Calculated properties

compound & symmetry & system & theory & remark & result & experiment \\
\hline
tetragonal CdTeMoO₆ & P4̄2₁m & - & r2SCAN+D3(BJ) & - & mean electron mass 1.57 electron masses & - \\
(100)-oriented orthorhombic Ge₅C surface & Imm2 & 5.7 Å thick & RPBE & doubtful: it includes the strain energy of another functional's geometry & surface energy 0.78 J/m² & - \\
hexagonal Y₄BiSbS₃ & P6̄m2 & - & DFT (PBEsol) & - & energy of formation -1.52 eV per atom & - \\
SnSSe & P3m1 & P substituting for Se (site 2 of 3), 1 in 12 & r2SCAN+D3(BJ) & - & lattice constant a 3.727 Å; lattice constant c 18.41 Å; mean distance from the doped site to its 3 nearest neighbours 2.605 Å; change in volume per atom -0.401 % & - \\
trigonal In₃GaSe₄ & P3m1 & neutral gallium vacancy defect (Vac_Ga), 32-site supercell & PBE+D3(BJ) & - & mean outward shift of the defect site's first shell of neighbours -0.537 Å; largest shift of a host atom 1.181 Å & - \\
TiSiC2 & P3m1 & (11-20) surface, 4.9 Å film & HSEsol & - & electron affinity 3.49 eV & - \\
trigonal Cd₃SeTe₂ & P3m1 & substitutional arsenic impurity at the selenium site (As_Se) (site 2 of 2), 1 of 6 replaced & DFT (PBEsol) & - & substitution energy 1.77 eV & - \\
LaYO2I2 & Imma & - & vdW-DF-cx & - & energy of formation -3.10 eV per atom & - \\
trigonal InAlP₂ & P3m1 & substitutional silicon impurity at the phosphorus site (Si_P) (next to 1 Al and 3 In), 1 of 18 replaced & DFT (PBEsol) & - & lattice constant a 3.993 Å; lattice constant c 6.629 Å; mean distance from the doped site to its 4 nearest neighbours 2.493 Å; change in volume per atom 0.367 % & - \\
orthorhombic GeSe & - & ultrathin sheet, 1L nanosheet & DFT-LDA & - & ionization potential 4.81 eV & GeSe (orthorhombic (GeS-type, Pnma)): ionisation energy = 5.47 eV (photoemission) \\
(112̄0)-oriented trigonal PdTeSe surface & P3m1 & 5.9 Å thick & DFT (PBE) & - & work function 4.98 eV & - \\
tetragonal ZnHgS₂ & P4̄m2 & - & MACE-MPA-0 (machine-learned potential) & - & energy of mixing from ZnS and HgS in the F-43m structure 20.34 meV/atom & - \\
monoclinic CdPb₃Sn₂S₆ & Pm & - & PET-MAD-S 1.6 (machine-learned potential) & - & volume 25.2 Å³ per atom & - \\
2H ε-GaSe & - & substitutional germanium impurity at the gallium site (Ge_Ga) (site 1 of 2), 1 of 16 replaced & PBE+D3(BJ) & doubtful: the moment doesn't fit the electron count, so bands are partly filled on this k-mesh & net spin moment of the cell 0.740 μB; largest spin moment on one atom 0.112 μB & - \\
(010)-oriented orthorhombic IrPtO₄ surface & Cmmm & 9.7 Å thick & DFT (PBE) & - & surface energy 1.18 J/m² & - \\
zinc-blende HfC & F-43m & (110) surface, 3.5 Å film & DFT (PBEsol) & - & ionization potential 3.82 eV & - \\
(101̄0)-oriented hexagonal HfSi surface & P6₃/mmc & 12.8 Å thick & DFT (PBEsol) & - & surface energy 1.51 J/m² & - \\
orthorhombic InSc₄GaN₆ & Cmmm & - & PET-MAD-S 1.6 (machine-learned potential) & - & volume 11.3 Å³ per atom & - \\
Ga2Al3Sb5 & C2 & (100) surface, 19.4 Å film & r2SCAN meta-GGA & - & ionization potential 4.66 eV & - \\
(110)-oriented double perovskite Ba₂YTaO₆ surface & Fm3̄m & 8.9 Å thick & DFT (PBE) & - & electron affinity 3.10 eV & - \\
hexagonal Mg₂Pd₃O₈ & P6₃mc & substitutional gold impurity at the palladium site (Au_Pd), 1 of 6 replaced & DFT (PBEsol) & - & substitution energy 1.79 eV & - \\
(112̄0)-oriented trigonal InGaSbAs surface & P3m1 & 8.6 Å thick & DFT (PBEsol) & - & mean distance to the nearest neighbour 2.559 Å; distance between the film's outermost nuclei 7.590 Å; shortest distance between two atoms 2.452 Å & - \\
monoclinic Sc₄InGa₃N₈ & P2/m & - & DFT (PBEsol) & - & mean electron mass 0.14 electron masses & - \\
(110)-oriented zinc-blende BP surface & F4̄3m & 11.2 Å thick & r2SCAN meta-GGA & - & ionization potential 5.74 eV & - \\